Computed values

## YZr8 [P6/mmm, no. 191]
DFT (PBEsol) results
V/N: 23 Å^3/atom

## GeTe [Pmma, no. 51]
r²SCAN+rVV10 results
V/N: 34 Å^3/atom
observed: GeTe (Fm-3m): volume = 27.27 Å³/atom (diffraction)

## Ni5CuAl4 [P4/mmm, no. 123]
r2SCAN meta-GGA results
V/N: 12 Å^3/atom

## ZrSn2S4Se2 [C2/m, no. 12], +3% biaxial strain in the (001) plane
optB88-vdW results
V/N: 25 Å^3/atom

## Y3IrAl3SnGe [P-6, no. 174], +1.5% uniaxial strain along [11-20]
MACE-MPA-0 (machine-learned potential) results
V/N: 21 Å^3/atom

## Co3Pd5 [P4/mmm, no. 123]
PET-OMat-S (machine-learned potential) results
V/N: 14 Å^3/atom

## Mg2HfZrRh2Ga2 [Fmm2]
r2SCAN meta-GGA results
V/N: 17 Å^3/atom

## BaPbNCl [Pmm2, no. 25]
r2SCAN meta-GGA results
V/N: 27 Å^3/atom

## Au2In3Sn2 [I4mm, no. 107]
SevenNet-0 (machine-learned potential) results
V/N: 25 Å^3/atom

## FeF2 [I4/mmm]
HISS results
V/N: 11 Å^3/atom
observed: FeF2 (P42/mnm): volume = 12.16 Å³/atom (diffraction)

## C12Cl8N4S2 [C2/m, no. 12]
r²SCAN+rVV10 results
V/N: 16 Å^3/atom

## alpha-GeSe [Pnma, no. 62], -1.5% uniaxial strain along [010]
rev-vdW-DF2 results
V/N: 24 Å^3/atom
observed: unstrained GeSe (Pnma): volume = 22.57 Å³/atom (diffraction)

## ZrPd5Ga [P4/mmm, no. 123], +2% uniaxial strain along [001]
r2SCAN meta-GGA results
V/N: 16 Å^3/atom

## Au2Pb3 [P63/mmc, no. 194], -0.5% biaxial strain in the (0001) plane
r2SCAN meta-GGA results
V/N: 27 Å^3/atom

## SnPb4Se5 [R-3m, no. 166], -2.4% uniaxial strain along [1-100]
r2SCAN meta-GGA results
V/N: 29 Å^3/atom

## RuCoAg2Al6 [P3m1, no. 156]
r2SCAN meta-GGA results
V/N: 16 Å^3/atom

## seifertite (SiO2) [Pbcn, no. 60]
r²SCAN+D3(BJ) results
V/N: 8 Å^3/atom
observed: SiO2 (P3121): volume = 12.58 Å³/atom (diffraction)

## SrEuGa8 [C2/m, no. 12]
DFT (PBEsol) results
V/N: 20 Å^3/atom

## MoAlO2 [R-3m, no. 166], at 4 GPa
r2SCAN meta-GGA results
V/N: 11 Å^3/atom

## CuCr4AlSe8 [F-43m, no. 216], +1% uniaxial strain along [110]
PET-OMat-S (machine-learned potential) results
V/N: 21 Å^3/atom

## anti-rutile Ti2N, +1.2% biaxial strain in the (100) plane
DFT (PBEsol) results
V/N: 12 Å^3/atom
observed: unstrained Ti2N (P42/mnm): volume = 12.37 Å³/atom (diffraction)

## tetragonal SnTiO3
AM05 results
V/N: 13 Å^3/atom

## Ba2Sr4N3H3 [C2/m, no. 12], +1.5% biaxial strain in the (010) plane
r²SCAN+rVV10 results
V/N: 21 Å^3/atom

## CoV [Pm-3m, no. 221]
DFT-LDA results
V/N: 11 Å^3/atom